Simulation summary

Compound  Space group  System  measured  Theory  Result
tetragonal Cs8PdI6 (cesium palladium iodide)  P4/mmm, #123  (100) slab  -  r2SCAN+rVV10  ionization energy 2.54 eV
trigonal Ba2MnPt2 intermetallic  P-3m1, #164  -  -  r2SCAN+rVV10  density 7.37 g/cm³; energy above competing phases 72 meV/atom; cohesive energy 4.68 eV/atom; states at Fermi level 0.22 per eV per atom
tetragonal Lu2CrO6 (lutetium chromium oxide)  I-42m, #121  -  -  DFT-HSE06  theoretical least direct gap 3.84 eV
tetragonal Mo2ReGeSi5  I4mm, #107  -  -  DFT-r2SCAN  theoretical band gap 0.00 eV
IrF3  Pm-3m  -  Ir2F6 (R-3c): formation enthalpy -1013 kJ/mol (0 K)  DFT-HSE06  energy of formation -1.33 eV/atom
monoclinic BaIn3AlTe7 (barium indium aluminum telluride)  Pc, #7  -  -  r2SCAN+rVV10  theoretical least direct gap 1.37 eV
orthorhombic CeNb3O9 (cerium niobium oxide)  Pna21, #33  -  -  DFT-HSE06  theoretical band gap 1.78 eV
monoclinic Ta2O5 (tantalum oxide)  C2/c, #15  -  Ta2O5 (phase not stated): band gap 4.2 eV (300 K)  DFT-r2SCAN  theoretical band gap 3.74 eV